Calculated properties

| Compound | Symmetry | Case | Theory | Volume [Å³ per atom] | experimental value |
|---|---|---|---|---|---|
| alpha-Sn | Fd-3m | +1% biaxial strain in the (001) plane | DFT-PBEsol | 35.0 | unstrained Sn (Fd-3m): volume = 34.19 Å³/atom (diffraction) |
| ruthenium (Ru) | - | - | DFT-PBE | 13.7 | volume = 13.57 Å³/atom (diffraction) |
| ordered MnS$_{0.5}$Se$_{0.5}$ | R-3m | - | SevenNet-0 (machine-learned potential) | 18.6 | - |
| HfTa$_4$NbC$_6$ | P3m1 | -2.4% uniaxial strain along [11-20] | PET-OMat-S (machine-learned potential) | 11.3 | - |
| Ba$_2$Ag$_2$PBi | P-6m2 | +1.5% biaxial strain in the (11-20) plane | DFT-PBEsol | 29.2 | - |
| Co$_2$NiAs$_3$ | P6$_3$/mcm | - | DFT-PBE | 14.0 | - |
| niobium monocarbide (NbC) | P6$_3$/mmc | - | optB88-vdW | 13.4 | NbC (Fm-3m): volume = 11.16 Å³/atom (diffraction) |
| Pt$_2$Ag$_2$AlAs | P4mm | - | PET-OMat-S (machine-learned potential) | 17.7 | - |
| molybdenum diarsenide (MoAs$_2$) | C2/m | - | PET-OMat-S (machine-learned potential) | 17.2 | MoAs2 (C2): volume = 16.77 Å³/atom (diffraction) |
| Sr$_2$TiHfO$_6$ | P4/mmm | at 1.5 GPa | optB88-vdW | 13.1 | - |
| TiTaC2 | C2/m | - | DFT-r2SCAN | 10.7 | - |
| indium nitride (InN) | - | - | PBE+D3(BJ) | 15.6 | volume = 15.39 Å³/atom (diffraction) |
| Ir$_7$Ni | C2/m | -1.2% biaxial strain in the (100) plane | PET-OMat-S (machine-learned potential) | 13.9 | - |
| titanium orthosilicate (TiSiO$_4$) | P2 | - | SevenNet-0 (machine-learned potential) | 17.0 | - |
| RbGaTe2 | P63/mmc | - | WC | 32.2 | - |
| K$_2$WOF$_4$ | Cmcm | - | DFT-PBEsol | 16.8 | - |
| Sn$_4$Si$_4$C$_5$Ge$_3$ | Pm | -1.5% biaxial strain in the (100) plane | PET-OMat-S (machine-learned potential) | 17.0 | - |
| GeSi$_2$C$_3$ | P6$_3$mc | -2.4% biaxial strain in the (11-20) plane | GFN1-xTB (tight binding) | 11.2 | - |
| Cd$_2$Mg$_2$S$_3$Te | Pmmm | at 4 GPa | DFT-PBEsol | 19.8 | - |
| HgTi$_3$ | Pm-3m | - | PET-OMAD-S (machine-learned potential) | 16.9 | volume = 18.07 Å³/atom (diffraction) |
| Li$_2$CuAlAs$_2$ | R3m | - | PET-OMat-S (machine-learned potential) | 17.2 | - |
| NaBa$_3$BiO$_6$ | R-3c | -1% uniaxial strain along [1-100] | MACE-MPA-0 (machine-learned potential) | 18.0 | - |
| Cs$_2$Cd$_2$Br$_3$F$_3$ | R-3m | - | DFT (LDA) | 23.5 | - |
| Sr$_4$CuNiO$_6$ | Cmcm | - | PBE+U | 15.1 | - |